Computed values

PET-MAD-S 1.6 (machine-learned potential) run on ordered TiMg0.5Zn0.5Ga in P-6m2, no. 187, (1+1) SL finished: shear modulus (Hill average) = 60.10 GPa, Young's modulus (Hill average) = 148.3 GPa, highest zone-centre vibration of the computed cell = 377.2 cm⁻¹, Poisson's ratio (Hill average) = 0.234, longitudinal speed of sound in a polycrystal = 5.565 km/s, transverse speed of sound in a polycrystal = 3.280 km/s
LDA run on LuTaN2 in P63/mmc, no. 194 finished: density of states within about 0.4 eV of the Fermi level = 0.033 states/eV per atom
r2SCAN run on cubic perovskite BaPbO3 finished: volume = 15.8 Å³/atom [experimental value: BaPbO3 (C2/m): volume = 15.47 Å³/atom (diffraction)]
TASK run on MoWIrCo in P4/mmm, no. 123, (1+1) SL finished: density of states within about 0.4 eV of the Fermi level = 0.564 states/eV per atom
vdW-DF-cx run on TaNb2In in P2/m, no. 10, (1+1) SL finished: density of states within about 0.4 eV of the Fermi level = 0.729 states/eV per atom
PBEsol run on ScCu2Ag2Sn in Imm2, no. 44, (1+1) SL finished: density of states within about 0.4 eV of the Fermi level = 0.552 states/eV per atom
PET-OMat-S (machine-learned potential) run on HfNiAuSi2 in I-4m2, no. 119 finished: elastic constant C44 = 51.68 GPa, highest zone-centre vibration of the computed cell = 528.6 cm⁻¹, Poisson's ratio (Hill average) = 0.376, longitudinal speed of sound in a polycrystal = 4.466 km/s, transverse speed of sound in a polycrystal = 1.993 km/s, elastic Debye temperature = 269.9 K
PBEsol run on RhPt2 in I4/mmm, no. 139 finished: density of states within about 0.4 eV of the Fermi level = 1.619 states/eV per atom
PBEsol run on Sc2Te3 in I41md, no. 109 (remark: doubtful) finished: hole mass (harmonic mean over directions) = 0.769 m_e
HSE06 run on ordered Mo0.25W0.75 in Immm, no. 71 finished: volume = 15.7 Å³/atom
HSE06 run on cubic antiperovskite Sr3SiO in Pm-3m finished: formation energy = -1.34 eV/atom
r2SCAN run on Cu3Au-type PtCu3 (remark: doubtful: it includes the strain energy of another functional's geometry) finished: formation energy = -0.16 eV/atom [experimental value: formation enthalpy = -43.2 kJ/mol]